- Pb2SnI6 (P3m1), +3% biaxial strain in the (0001) plane: MS2 mean electron effective mass 0.44 m_e
- tetragonal GaAl₃N₄ (P4̄m2), pressure: 10 GPa: PBEsol change in volume -4.487 %
- WSi3O8 (C2): PBEsol shortest distance from W to its first shell of neighbours 1.867 Å, longest distance from W to its first shell of neighbours 1.874 Å
- rhombohedral CdZnGe₂O₆ (R3): HSE06@PBE calculated band gap 3.62 eV
- HgI2, sheet: LDA calculated smallest direct gap 1.878 eV
- CoCaCr4O8 (F-43m): PET-OMat-S (machine-learned potential) (remark: not the ground state) longitudinal speed of sound in a polycrystal 7.177 km/s, transverse speed of sound in a polycrystal 3.516 km/s, elastic Debye temperature 519.2 K
- orthorhombic Cd₃MnSe₄ (Pmm2): PBE mean electron effective mass 0.12 m_e
- Sn2SSe (P4/mmm), -1.6% uniaxial strain along [100]: LDA calculated band gap 0.00 eV
- rhombohedral Zn₂SSe (R3m), +1.2% [0001] uniaxial strain: PBE0@PBE calculated smallest direct gap 3.242 eV
- monoclinic SbAlP₂ (Cm): PBEsol formation energy -0.10 eV/atom
- tetragonal Cs₂MgH₂F₂ (I4/mmm), +3% [001] uniaxial strain: LDA calculated smallest direct gap 3.502 eV
- orthorhombic MnCoPt₂O₆ (Cmmm): PBE+U lattice constant a 7.142 Å, lattice constant b 10.13 Å, lattice constant c 3.203 Å
- monoclinic WMo₄As₄P (Cm), +2.4% (001) biaxial strain: PET-MAD-S 1.6 (machine-learned potential) energy relative to the unstrained cell 21.51 meV/atom, mean in-plane stress, positive in tension 8.787 GPa
- mu-Nb₇Co₆, -2% (0001) biaxial strain: PBEsol lattice constant a 4.817 Å, lattice constant c 26.20 Å, density 9.501 g/cm³, mean distance to the nearest neighbour 2.509 Å, shortest distance from Nb to its first shell of neighbours 2.497 Å, longest distance from Nb to its first shell of neighbours 3.079 Å
- orthorhombic Ge₃Si₇ (Imm2), +3% (001) biaxial strain: Tersoff (force field) energy relative to the unstrained cell 16.41 meV/atom, mean in-plane stress, positive in tension 4.094 GPa
- In (P6/mmm): PET-OMAD-S (machine-learned potential) volume 26.2 Å³/atom; vs measured: In (I4/mmm): volume = 26.02 Å³/atom (diffraction)